SnSi4C5 (No. 119) was studied in r²SCAN, where its S-wave velocity of the polycrystalline material equals 6.268 km s⁻¹ and its elastic-constant Debye temperature TD equals 915.1 K.
Al3PAs2 (No. 156) was studied in r²SCAN, where its S-wave velocity of the polycrystalline material equals 3.789 km s⁻¹ and its elastic-constant Debye temperature TD equals 446.7 K.
TiTaAl2 (No. 47) was studied in GGA-PBE, where its S-wave velocity of the polycrystalline material equals 3.119 km s⁻¹ and its elastic-constant Debye temperature TD equals 406.4 K.
Within GGA-PBEsol, Ga2AlSb3 (I-4m2) is found to have a S-wave velocity of the polycrystalline material of 2.444 km s⁻¹ and an elastic-constant Debye temperature TD of 263.9 K.
HfVTiN3 (No. 164) (33% unlike-species pairs, P-3m1 ordering) was studied in PET-OMat-S (machine-learned potential), where its S-wave velocity of the polycrystalline material equals 3.937 km s⁻¹ and its elastic-constant Debye temperature TD equals 603.5 K.
Within GGA-PBEsol, Ga4PAs2Sb (No. 25) is found to have a S-wave velocity of the polycrystalline material of 2.837 km s⁻¹ and an elastic-constant Debye temperature TD of 328.0 K.
In3AlP2Sb2 (No. 38) was studied in r²SCAN, where its S-wave velocity of the polycrystalline material equals 2.466 km s⁻¹ and its elastic-constant Debye temperature TD equals 267.1 K.
Within GGA-PBEsol, Ga3Al2InN6 (No. 157) is found to have a S-wave velocity of the polycrystalline material of 4.270 km s⁻¹ and an elastic-constant Debye temperature TD of 624.2 K.
Within GGA-PBEsol, Sc5AlN6 (No. 155) is found to have a S-wave velocity of the polycrystalline material of 4.440 km s⁻¹ and an elastic-constant Debye temperature TD of 635.1 K.
As measured, SiC (3C, F-43m) has a Debye temperature of 1200 K. As measured, SiC (phase not stated) has a transverse speed of sound of 7.49 km/s. Within Tersoff (force field), SiC (P3m1) is found to have a S-wave velocity of the polycrystalline material of 7.526 km s⁻¹ and an elastic-constant Debye temperature TD of 1132 K.
Within GGA-PBEsol, In3GaAl2P6 (P3m1) is found to have a S-wave velocity of the polycrystalline material of 3.112 km s⁻¹ and an elastic-constant Debye temperature TD of 364.1 K.
Within GGA-PBEsol, Cd6SeTe5 (No. 8) is found to have a S-wave velocity of the polycrystalline material of 1.565 km s⁻¹ and an elastic-constant Debye temperature TD of 163.1 K.
Within GGA-PBE, In2AlP2As (P3m1) is found to have a S-wave velocity of the polycrystalline material of 2.791 km s⁻¹ and an elastic-constant Debye temperature TD of 313.8 K.
In the lab, GaAs (F-43m) shows a transverse speed of sound of 3.35 km/s (single crystal, 300 K, piezoelectrically active shear mode) and a Debye temperature of 344 K (0 K). WZ GaAs was studied in PET-OMAD-S (machine-learned potential), where its S-wave velocity of the polycrystalline material equals 2.636 km s⁻¹ and its elastic-constant Debye temperature TD equals 308.1 K.
CdHgZn2S4 (No. 8) was studied in AM05, where its S-wave velocity of the polycrystalline material equals 2.041 km s⁻¹ and its elastic-constant Debye temperature TD equals 241.8 K.
Y2Sc2InN5 (No. 1) (63% unlike-species pairs, P1 ordering) was studied in MACE-MPA-0 (machine-learned potential), where its S-wave velocity of the polycrystalline material equals 4.538 km s⁻¹ and its elastic-constant Debye temperature TD equals 633.9 K.
Pb2TiFeO6 (No. 123) was studied in GGA-PBEsol, where its S-wave velocity of the polycrystalline material equals 3.214 km s⁻¹ and its elastic-constant Debye temperature TD equals 470.8 K.
NbMoRuCo (No. 47) was studied in GGA-PBEsol, where its S-wave velocity of the polycrystalline material equals 2.826 km s⁻¹ and its elastic-constant Debye temperature TD equals 393.3 K.
Al2PAs (No. 160) was studied in r²SCAN+D3(BJ), where its S-wave velocity of the polycrystalline material equals 3.952 km s⁻¹ and its elastic-constant Debye temperature TD equals 471.1 K.
Within GGA-PBEsol, Cd3MgS2Se2 (No. 35) is found to have a S-wave velocity of the polycrystalline material of 1.858 km s⁻¹ and an elastic-constant Debye temperature TD of 210.7 K.
H2CdGeO4 (No. 6) was studied in GGA-PBEsol, where its S-wave velocity of the polycrystalline material equals 3.237 km s⁻¹ and its elastic-constant Debye temperature TD equals 519.5 K.
Experiment gives CsBr (CsCl structure, Pm-3m) a transverse speed of sound of 1.393 km/s (polycrystal, derived from elastic constants and density, VRH average). Experiment gives CsBr (Pm-3m) a Debye temperature of 145 K (single crystal, calorimetric, specific heat at 1.7-20 K). Within GGA-PBE, rock-salt CsBr (No. 225) is found to have a S-wave velocity of the polycrystalline material of 1.210 km s⁻¹ and an elastic-constant Debye temperature TD of 108.8 K.
Within GFN1-xTB (tight binding), zinc-blende SnGe is found to have a S-wave velocity of the polycrystalline material of 2.008 km s⁻¹ and an elastic-constant Debye temperature TD of 220.5 K.
Within GGA-PBE, VWSi2 (No. 47) is found to have a S-wave velocity of the polycrystalline material of 3.152 km s⁻¹ and an elastic-constant Debye temperature TD of 438.1 K.
CrTiNbN3 (No. 164) (33% unlike-species pairs, P-3m1 ordering) was studied in PET-OMat-S (machine-learned potential), where its S-wave velocity of the polycrystalline material equals 4.284 km s⁻¹ and its elastic-constant Debye temperature TD equals 665.2 K.
Within PBE+U, HfGeO4 (No. 65) is found to have a S-wave velocity of the polycrystalline material of 3.760 km s⁻¹ and an elastic-constant Debye temperature TD of 555.0 K.
Measurements on unstrained GaSb (F-43m) find a transverse speed of sound of 2.52 km/s and a Debye temperature of 266 K (referred to 0 K). Within GGA-PBE, zinc-blende GaSb (in the GaBi lattice) is found to have a S-wave velocity of the polycrystalline material of 2.294 km s⁻¹ and an elastic-constant Debye temperature TD of 231.1 K.
NbW2Mo (No. 12) (67% unlike-species pairs, C2/m ordering) was studied in PET-OMAD-S (machine-learned potential), where its S-wave velocity of the polycrystalline material equals 2.534 km s⁻¹ and its elastic-constant Debye temperature TD equals 336.1 K.
CuAu-ordered InGaSb2 was studied in PET-OMAD-S (machine-learned potential), where its S-wave velocity of the polycrystalline material equals 2.007 km s⁻¹ and its elastic-constant Debye temperature TD equals 210.6 K.